Calculated properties

## AuCuIn2Sn4 in P-3m1, -2.4% (10-10) biaxial strain
PBEsol results
V/N: 23.9 A^3/atom

## TaNb2CN2 in C2
PBEsol results
remark: doubtful: it includes the strain energy of another functional's geometry
enthalpy of formation: -1.08 eV atom⁻¹

## KCaPbNbO6 in F-43m
PBE0@PBE results
theoretical direct gap Eg,dir: 4.297 eV

## MoRe in P3m1
PW91 results
density of states N(E) averaged over approximately EF ± 0.2 eV: 1.129 states/eV per atom
mean Fermi speed: 3.733 10⁵ m/s

## Ag5CuSn2 in Pmm2
vdW-DF-cx results
density of states N(E) averaged over approximately EF ± 0.2 eV: 0.278 states/eV per atom

## LiBaAs in P-6m2, -2.4% (0001) biaxial strain
GW (G₀W₀@PBEsol) results
theoretical band gap Eg: 1.00 eV

## Ge4SnSiN8 in R3m, +0.5% (0001) biaxial strain
PET-OMat-S+D3(BJ) (machine-learned potential) results
E(ε) − E(0): 0.867 meV/atom
⟨σ∥⟩ (tension positive): 2.694 GPa

## Cd2CuO2Cl2 in I4/mmm
LDA results
remark: without LO-TO splitting
top zone-centre optical mode: 623 cm-1

## Hf2ZrTiO8 in Cm, -2% (010) biaxial strain
r2SCAN results
V/N: 13.0 A^3/atom

## SnSiGe2 in Cm, +2% uniaxial strain along [100], other dimensions held
LDA results
nearest-neighbor distance averaged over all atoms: 2.460 Å
shortest Sn nearest-neighbour distance: 2.577 Å
maximum distance from Sn to its first-shell neighbors: 2.649 Å

## Zr2TiMoN4 in I-4m2, +1% (001) biaxial strain
r2SCAN results
lattice parameter a: 4.505 Å
unit cell dimension c: 8.780 Å
mass density: 7.124 g/cc
nearest-neighbor distance averaged over all atoms: 2.172 Å
shortest Mo nearest-neighbour distance: 2.205 Å
maximum distance from Mo to its first-shell neighbors: 2.254 Å

## InNbO2Te2 in P2_1, uniaxial [001] strain of -2%
PBEsol results
maximum distance from O to its first-shell neighbors: 1.973 Å
mean strain normal to the load axis: 0.426 %

## ScAgO3 in Pm-3m
PBEsol results
remark: without LO-TO splitting
top zone-centre optical mode: 805 cm-1

## elpasolite Rb2NaCrF6
PBE+U results
largest local spin magnetic moment μ_spin: 2.910 Bohr magnetons

## ScSn3Si4 in Pm-3m
MACE-MPA-0 (machine-learned potential) results
lowest zone-center optical phonon frequency (negative if imaginary): -71.31 cm-1

## MgZn2O3 in Cm, on the lattice of CdZn2O3
vdW-DF-C09 results
theoretical direct gap Eg,dir: 1.302 eV
observed: MgZn2O3 (alloy, P63mc): band gap 3.99 eV (film, optical transmission)

## ZrTiSn2S8 in C2/m
PET-OMAD-S (machine-learned potential) results
V/N: 22.0 A^3/atom

## MgCdZnO3 in P2_1
r2SCAN results
theoretical direct gap Eg,dir: 1.446 eV

## Al2SbP in P-6m2
PBE+D3(BJ) results
mean Fermi speed: 5.683 10⁵ m/s

## ScAg2CoF7 in Imma
PBE+U results
largest local spin magnetic moment μ_spin: 2.790 Bohr magnetons

## TiSSe in P3m1
optB88-vdW results
V/N: 20.8 A^3/atom

## cubic V3Si, -0.5% (111) biaxial strain
r2SCAN results
V/N: 12.7 A^3/atom
observed: unstrained V3Si (Pm-3n): volume 13.15 Å³/atom (diffraction)

## ordered Hg0.5Zn0.5S in P6_3mc
WC results
enthalpy of formation: -0.53 eV atom⁻¹

## Li2PbSiO4 in P3_121
PBEsol results
mass density: 5.612 g/cc
nearest-neighbor distance averaged over all atoms: 1.847 Å
lattice parameter a: 5.060 Å
unit cell dimension c: 12.54 Å
Pb-site bond length averaged over the 10 nearest neighbours: 2.679 Å